DFT results

We ran r2SCAN's bands fitted to HSE06's (with spin-orbit coupling) on InGa2N3 [Cmc21, no. 36] and found that its HSE06+SOC band gap of the bands used is 2.16 eV.
When cubic double perovskite Ba2ZnWO6 is calculated with r2SCANh, the ε_inf is 4.37, the frequency of the lowest-lying optic mode at the zone centre is 122 cm-1 and the highest zone-centre phonon wavenumber with the longitudinal-optical (LO) correction is 831 cm-1.
When Bi2FeS4 [Pnma, no. 62] is calculated with DFT (r2SCAN), the mean atomic volume is 22.9 Å3/atom.
We ran DFT (r2SCAN) on CaIn2O4 [Pnma, no. 62] and found that its density ρ is 6.30 g/cm³, its energy above the convex hull of competing phases is -22 meV per atom and its crystal binding energy relative to isolated atoms is 4.86 eV/atom.
When CF-type CaAl2O4 is calculated with DFT (r2SCAN), the mean atomic volume is 9.4 Å3/atom. In the lab, CaAl2O4 (P21/c) shows a volume of 12.76 Å³/atom (diffraction).
When SrSmAlO4 [I4mm, no. 107] is calculated with an optimally tuned hybrid (remark: 4f levels left out), the theoretical band-gap energy is 5.80 eV.
We ran DFT (r2SCAN) on BaSr4 [R-3m, no. 166] and found that its magnetization M is 0.28 μ_B/atom.
When Gd2CCl [P63/mmc, no. 194] is calculated with DFT (r2SCAN), the highest magnetic moment on any atom is 7.03 μ_B, the saturation magnetisation μ_0M_s is 2.11 T, the absolute DOS spin polarization at E_F is 21 % and the energetic preference for ferromagnetism over the lowest-lying alternative ordering is 8 meV per magnetic atom.
When Cu2CdGeTeSe3 [Cm] is calculated with B3LYP, the mean atomic volume is 26.1 Å3/atom.
We ran phonons at Γ and the response to a field (r2SCAN+rVV10) on Ag2CdSnTe4 [I-4, no. 82] (temperature: 600, bands: hse06, carriers: electrons, doping: 19) and found that its AMSET input static dielectric constant ε_0 is 13.5 and its effective energy of the polar optical phonons is 18 meV.
When the (100) face of Cu2SnSe2S [Cmc21, no. 36] is calculated with DFT (r2SCAN), the γ_surf is 0.21 J/m².
When Sb4AsTe7 [P-3m1] is calculated with r2SCAN+rVV10, the enthalpy of formation is -0.06 eV/atom.
When Nd3InC [Pm-3m, no. 221] is calculated with DFT (r2SCAN) (remark: 4f levels left out), the theoretical band-gap energy is 0.00 eV.
When Mg2Mo3O8 [P63mc, no. 186] is calculated with perturbation theory (r2SCAN+U), the electronic dielectric constant supplied to AMSET is 5.5.
We ran DFT (r2SCAN) on Bi24V2O41 [P222] and found that its highest piezoelectric coupling k² for thickness-longitudinal vibration is 0.7 %, its d_33,max is 11.6 pC/N, its e_33,max is 0.51 C/m², its highest e31,f of a substrate-clamped film is 1.25 C/m², its piezoelectric voltage coefficient g_33 along the direction of its maximum is 26.2 mV m/N and its maximum piezoelectric energy-harvesting FOM (e31,f)²/(ε_0ε_r) is 2.9 GPa.
When orthorhombic CaTiO3 [Pnma, no. 62] (gap: HSE06, wavelength: 589, thickness: 500) is calculated with r2SCAN with independent particles and HSE06's gap, at 589 nm, the real part of the refractive index at 589 nm (provided the direct gap exceeds the photon energy) is 2.314 and the Δn at 589 nm (for hν < direct E_g) is 0.006.
We ran r2SCAN+rVV10 on the (102) face of ZnAl2Te4 [I-4, no. 82] and found that its γ_surf is 0.57 J/m².
We ran TASK on Y3Cu3Sb4 [I-43d, no. 220] and found that its theoretical band-gap energy is 0.62 eV.
We ran Meep, on r2SCAN on Sr2ZnF2 [I4/mmm, no. 139] and found that its wire-grid polarisation extinction ratio for 365 nm light is 7.7 dB and its pass-axis transmittance of the wire grid at 365 nm is 64 %.
We ran Boltzmann equation in r2SCAN on Sr2AuSb [Fm-3m, no. 225] and found that its average phonon linewidth-to-frequency ratio at 300 K from the Boltzmann transport equation with r2SCAN is 18.45 %.
We ran r2SCAN+rVV10 on chalcopyrite BeGeAs2 and found that its theoretical smallest direct band-gap energy E_g,dir is 1.33 eV.
When CuMnCl3 [C2/m, no. 12] is calculated with r2SCAN+U+rVV10, the enthalpy of formation is -1.20 eV/atom.
We ran hybrid DFT (HSE06) on Mg2In2S5 [P-3m1, no. 164] and found that its theoretical smallest direct band-gap energy E_g,dir is 2.13 eV and its theoretical band gap with SOC is 2.10 eV.
When LuMoO4 [C2/c] is calculated with DFT (r2SCAN), the maximum phonon frequency ω_max at the Gamma point (no NAC) is 810 cm-1.